perovskite MgGeO3 (Pnma) by HSE06 → calculated smallest valence-to-conduction band gap at the same k-point 4.993 eV; vs experiment: MgGeO3 (Pbca): optical gap 5.68 eV (polycrystal, 295 K, diffuse reflectance)
Ac4SeS3Te2 (Cm) by HSE06 → density 6.559 g/cm3, mean nearest-neighbor separation 3.054 angstrom, lattice parameter a 18.21 angstrom, unit-cell edge length b 4.927 angstrom, c 8.551 angstrom, lattice parameter β (conventional cell) 118.0 deg